DFT results

Task: estimate the rVV10 result for La₂Ir₃CuP₄ in #115.
Answer: average DOS within approximately ±0.4 eV of the Fermi level 0.430 states/eV per atom

Q: What does HSE06 give for the (010) surface of CaAl₂O₄ (calcium monoaluminate) in #11 (t_film = 9.4 Å)?
A: The γ_surf is 0.99 J/m2.

Task: estimate the HSE06+D3(BJ) result for a nanosheet of Nb₂Mo₃Se₁₀ in #8 (1-layer slab) (remark: doubtful: this k-mesh is coarse for a metal).
Answer: ionization potential (IP) 5.85 eV

Q: What does mBEEF give for a substitutional Nb impurity at the Ru site in Ru₂Al₃ in #139 (1/10 substitution) (remark: doubtful: it includes the strain energy of another functional's geometry)?
A: The substitutional energy is 2.11 eV.

Task: estimate the HSE06 result for the (110) surface of RaO (radium oxide) in #225 (t_film = 16.0 Å).
Answer: γ_surf 0.62 J/m2

Task: estimate the HSE12s result for Ga₃Al₂P₃Sb₂ in #160.
Answer: average DOS within approximately ±0.4 eV of the Fermi level 0.014 states/eV per atom

Task: estimate the r²SCAN result for Ba substituting for La in La4AgGa in P4/mcc (1 in 16).
Answer: lattice constant a 7.923 angstrom, lattice constant c 5.888 angstrom, mean dopant–neighbour distance over the 11 closest atoms 3.697 angstrom and relative variation of the volume per atom 2.854 %

Task: estimate the r²SCAN+D3(BJ) result for Ti₂Pt₃Pd₃ in #194.
Answer: average DOS within approximately ±0.4 eV of the Fermi level 0.352 states/eV per atom

Q: What does r²SCAN give for Ni₅Si(010) in #65 (t_film = 5.1 Å)?
A: The average DOS within approximately ±0.2 eV of the Fermi level is 0.773 states/eV per atom, the spin polarization ratio near the Fermi energy is -56.33 % and the maximum spin magnetic moment on a single atom is 0.471 μB.

Q: What does PBEsol+D3 give for BaAlBO₃F₂ in #190?
A: The calculated largest energy gap near the Fermi level is 6.198 eV and the calculated gap between the highest occupied and lowest unoccupied levels is 6.198 eV.
In the lab, it shows an optical gap of 7.52 eV (UV absorption edge).

Task: estimate the r²SCAN result for Ta₂W₃ in #166.
Answer: ΔH_f -0.12 eV/atom

Task: estimate the SOGGA11 result for PrScPt₂Ge₂ in #12.
Answer: magnetic moment 0.33 μ_B/atom